| Crystal | Space group | Functional | Remark | Highest Γ-point phonon frequency [cm⁻¹] | measured |
|---|---|---|---|---|---|
| rutile ruthenium(IV) oxide | - | rVV10 | without LO-TO splitting | 678 | highest zone-centre phonon 715 cm⁻¹ (rutile, B2g, highest of Raman-active modes only, Raman scattering) |
| xenotime holmium phosphate | - | MS2 | without LO-TO splitting | 1054 | highest zone-centre phonon 1055 cm⁻¹ (295 K, micro-Raman) |
| parascandolaite (potassium magnesium fluoride) | - | HSE06 | without LO-TO splitting | 443 | highest zone-centre phonon 456.7 cm⁻¹ (single crystal, infrared reflectivity at room temperature) |
| rock salt silver bromide | - | PBEsol | without LO-TO splitting | 86 | highest zone-centre phonon 85 cm⁻¹ (25 K, far-infrared reflection) |
| zirconium silicon sulfide | P4/nmm | revPBE | without LO-TO splitting | 336 | highest zone-centre phonon 347 cm⁻¹ (tetragonal PbFCl-type, single crystal, 300 K, Raman spectroscopy) |
| spinel cadmium chromite | - | r2SCAN+U, harmonic | without LO-TO splitting | 692 | highest zone-centre phonon 647 cm⁻¹ (cubic spinel, single crystal, 290 K, Raman scattering) |
| B3 aluminum phosphide | - | PBE+D3 | without LO-TO splitting | 442 | zone-centre TO phonon 54.5 meV (zincblende) |
| α-potassium lutetium tungstate | - | BEEF-vdW | without LO-TO splitting | 907 | - |